Computed values

Crystal	Space group	expt.	Theory	Result
orthorhombic BeSiN2	Pna21	volume = 8.36 Å³/atom (diffraction)	r2SCANh	volume per atom 8.3 A^3/atom
mercurous chloride	I4/mmm	formation enthalpy = -264.9 kJ/mol for Hg2Cl2, or -0.6864 eV/atom (calomel, 298.15 K)	r2SCAN0	E_f -0.76 eV/atom
helvine (Be₃Mn₄Si₃O₁₂S)	-	-	AM05	computed band-gap energy 2.45 eV
211 MAX phase vanadium aluminum carbide	-	-	vdW-DF2	volume per atom 12.5 A^3/atom
alpha-manganese(II,III) oxide	-	ordered moment = 3.64 μB (hausmannite, for Mn, 4.7 K, octahedral B site)	r2SCAN+U	spin contribution to the Mn magnetic moment 4.03 μB
thenardite-type cadmium orthosilicate	-	bulk modulus = 119.5 GPa (by diffraction, on a single crystal)	PBE0	bulk modulus B 124 GPa
K2WO4	C2/m	-	r2SCANh	computed minimum direct energy gap 6.27 eV
bismuth zinc oxyborate	Pba2	-	PBE0	isotropic shear modulus 49.9 GPa; Young's modulus of a randomly oriented polycrystal 128 GPa; aggregate Poisson's ratio 0.279; elastic stiffness coefficient c11 168 GPa; elastic stiffness coefficient c12 56.8 GPa; elastic stiffness coefficient c13 65.7 GPa